crystal; symmetry; case; observed; method; calculated electronic band gap [eV]
H2ZnO2; P-3m1, #164; 2D sheet, 4-layer-thick film; -; r²SCAN+D3(BJ)-ATM; 3.00
AuCuSn2; Pnnm, #58; -; -; rev-vdW-DF2; 0.00
(101) rutile germania surface; P4_2/mnm, #136; film thickness 4.8 Å; bulk GeO2 (rutile, P42/mnm): band gap = 4.6 eV; HSE06@PBE; 5.33
monoclinic CDP; P2_1/m, #11; -; -; r²SCAN+rVV10; 6.09
ilmenite-type LN; R-3, #148; -; LiNbO3 (trigonal, R3c): band gap = 4.2 eV (single crystal); vdW-DF2; 3.86
TiGe2O6; C2, #5; -; -; PBE+U; 3.96
rock-salt rubidium fluoride; Fm-3m, #225; -; band gap = 10.3 eV (rock salt, mostly low-temperature values); LDA (VWN); 5.16
GaAlO3; R3c, #161; -; GaAlO3 (alloy, R-3c): band gap = 6.45 eV (film, XPS energy-loss onset); r2SCAN meta-GGA; 4.33
ordered GaSe0.5S0.5; -; 2D sheet; -; HSE06@PBE; 3.07
ordered Hf0.5Zr0.5O2; -; (010)-oriented slab, thickness ≈ 10 Å, indices referred to the ordered cell; -; HSE06@PBE; 5.23
potassium chloride; -; -; band gap = 8.5 eV; PBE+D3(BJ); 5.30
In2AlAsSb2; Cm; -; -; r²SCANh; 0.96
Ba2PbZn3O6; C2, #5; -; -; PBE0@PBE; 4.38
ordered YZn0.5Hg0.5; Fm-3m, #225; -; -; SCAN; 0.00
TiIrO4; Cmmm; -; -; DFT-LDA; 0.00
Mg2Zn2Cd2SSe5; P3m1; -; -; DFT (PBEsol); 0.91